First-principles data

| Compound | Space group | Case | observed | Theory | Calculated electronic band gap [eV] |
|---|---|---|---|---|---|
| trigonal SSeW | P-3m1, #164 | nanosheet, 2-layer slab | SSeW (P3m1): optical gap 1.84 eV (film, 1 layer, photoluminescence band centre) | HSE06@PBE | 1.59 |
| B1 ClK | - | (001) surface, 6.2-Å-thick slab | bulk ClK (Fm-3m): band gap 8.7 eV | DFT (LDA) | 5.00 |